| formula | symmetry | system | functional | volume [Å³/atom] | observed |
|---|---|---|---|---|---|
| zinc germanium diphosphide (ZnGeP2) | P-4m2, no. 115 | +2% biaxial strain parallel to (001) | r2SCAN | 20.3 | unstrained ZnGeP2 (I-42d): volume 20.05 Å³/atom (diffraction) |